{"compound": "Mg-Ti-Pt compound Mg₂Ti₃Pt₂₃", "space_group": "P2/m", "method": "DFT (r2SCAN)", "heat of formation [eV per atom]": -0.5}
{"compound": "Cs-Li-Au compound CsLi₂Au₄", "space_group": "P4/mmm", "method": "DFT (r2SCAN)", "heat of formation [eV per atom]": -0.4}
{"compound": "sodium copper telluride NaCuTe", "space_group": "P6₃/mmc", "method": "r2SCAN+rVV10", "heat of formation [eV per atom]": -0.6}
{"compound": "cubic PbZrO3", "space_group": "Pm-3m", "method": "hybrid DFT (HSE06)", "heat of formation [eV per atom]": -2.5}
{"compound": "As₂S₁₅", "space_group": "C2/c", "method": "r2SCAN+rVV10", "heat of formation [eV per atom]": 0.0}
{"compound": "Y₇Al₁₆SbN₂₄", "space_group": "Pm", "method": "r2SCANh", "heat of formation [eV per atom]": -1.5}
{"compound": "magnesium niobium oxide Mg₃Nb₆O₁₁", "space_group": "P-3m1", "method": "hybrid DFT (HSE06)", "heat of formation [eV per atom]": -2.6}
{"compound": "molybdenum oxide MoO₃", "space_group": "I-43m", "method": "r2SCAN+U", "heat of formation [eV per atom]": -1.9, "experiment": "MoO3 (Pnma): formation enthalpy -745.3 kJ/mol, or -1.931 eV/atom (298 K, Kubaschewski thermochemical tables)"}
{"compound": "Al₂H₆B₃C₃P₅O₂₀", "space_group": "P2₁", "method": "HSEsol", "heat of formation [eV per atom]": -2.1}
{"compound": "MgTaN2", "space_group": "I41/amd", "method": "DFT (r2SCAN)", "heat of formation [eV per atom]": -1.3}
{"compound": "titanium gallium oxide Ti₆Ga₂O", "space_group": "Fm-3m", "method": "DFT (r2SCAN)", "heat of formation [eV per atom]": -0.9}
{"compound": "GdIn₃Ga₈ClF₃₅", "space_group": "P1", "method": "DFT (r2SCAN)", "heat of formation [eV per atom]": -2.9}